## K<sub>2</sub>Pb<sub>2</sub>Te<sub>3</sub> (C2/c, monoclinic)
r²SCAN+rVV10 results
elongation of the equilibrium shape: 1.02
flatness of the equilibrium shape: 1.03
share of the equilibrium shape on its main form of face: 16 %
mean surface energy of the equilibrium shape: 0.28 J/m²
formation energy of a 5 nm particle: -0.697 eV per atom
sphericity of the equilibrium shape: 0.948

## barium digermanate (Cmce, orthorhombic)
DD-r²SCANH with spin-orbit coupling results
computed band gap: 5.24 eV

## (110)-oriented Fe<sub>4</sub>Ir surface (I4/m, tetragonal)
r2SCAN meta-GGA results
surface energy: 2.66 J/m²

## Sb<sub>2</sub>Se<sub>2</sub>S (R-3m, rhombohedral), W<sub>Sb</sub> center
r²SCAN+rVV10, against HSE06's band edges results
defect's deepest level, from the nearer band edge: 0.15 eV

## Ag2HgSnTe2Se2 (P1), (203) surface
r²SCAN+rVV10 results
remark: a learned potential puts a cut that couldn't be used 0.09 J/m² lower
semilocal ionisation energy: 5.28 eV
semilocal electron affinity: 5.12 eV

## Pd<sub>7</sub>Au<sub>5</sub> (C2/m, monoclinic), N<sub>i</sub> center
r2SCAN meta-GGA results
binding energy of one added N atom: -1.64 eV
volume that one added N atom takes up: 11.0 Å³
change of the cell's net moment with one N atom added: 0.00 μB

## gallium bismuthide (P4/nmm, tetragonal)
r²SCAN+rVV10 results
exfoliation energy: 26.4 meV/Å²
exfoliation energy without the dispersion term: 10.35 meV/Å²

## Ba<sub>2</sub>SiTe<sub>4</sub> (P2<sub>1</sub>/m, monoclinic)
HSE06+D3 results
energy of formation: -1.27 eV per atom

## BaSO4 (Pnma)
PBEsol ΔSCF, scaled to measurement results
estimated energy of Ce³⁺'s lowest 4f-5d absorption: 4.63 eV

## (100)-oriented DyNiSi<sub>2</sub> surface (Cmcm, orthorhombic), without spin polarization
r2SCAN meta-GGA results
surface energy: 1.69 J/m²

## Ag<sub>8</sub>Zn<sub>15</sub>Ga<sub>8</sub>SnS<sub>32</sub> (I-4, tetragonal)
r²SCANh results
computed band gap: 1.77 eV

## SrCa2P2 (Pnma)
HSE06 hybrid DFT results
computed band gap: 1.73 eV

## Hf3AlO (Cmcm)
r²SCAN+rVV10 results
bulk modulus: 163 GPa

## Mn<sub>5</sub>Ga<sub>2</sub>Ge (I4/mmm, tetragonal)
r2SCAN meta-GGA results
net moment: 0.00 μB per atom

## Tb<sub>2</sub>Mg (I4/mmm, tetragonal)
r2SCAN meta-GGA results
bulk modulus: 38 GPa

## BiZn<sub>2</sub>VO<sub>6</sub> (P-1, triclinic)
r2SCAN meta-GGA results
energy of formation: -1.92 eV per atom

## Er<sub>2</sub>Ni<sub>21</sub>B<sub>6</sub> (Fm-3m, cubic)
r2SCAN meta-GGA results
remark: 4f moments left out
net moment: 0.03 μB per atom

## BaPt<sub>2</sub> (Fd-3m, cubic)
r2SCAN meta-GGA results
volume: 21.2 Å³ per atom

## Mg<sub>4</sub>Hg<sub>3</sub>ZnSi<sub>8</sub>P<sub>16</sub> (I-4, tetragonal)
r²SCANh results
volume: 20.6 Å³ per atom

## V<sub>16</sub>PSe<sub>15</sub> (Cm, monoclinic)
r2SCAN meta-GGA results
density: 5.80 g/cm³
energy above competing phases: 22 meV/atom
cohesive energy: 4.65 eV/atom

## (10-13)-oriented MoNiP<sub>2</sub> surface (P6<sub>3</sub>/mmc, hexagonal)
r2SCAN meta-GGA results
adsorption energy of whole H2O in r2SCAN: -0.64 eV

## TbBi<sub>2</sub>O<sub>4</sub>Br (P4/mmm, tetragonal)
r²SCAN+D4 results
shear modulus: 44 GPa
Young's modulus: 111 GPa

## Ag<sub>2</sub>MgSiSeS<sub>3</sub> (Cm, monoclinic)
r2SCAN meta-GGA results
volume: 22.5 Å³ per atom

## thallium bismuth selenide (R-3m, rhombohedral)
r²SCANh results
computed band gap: 0.83 eV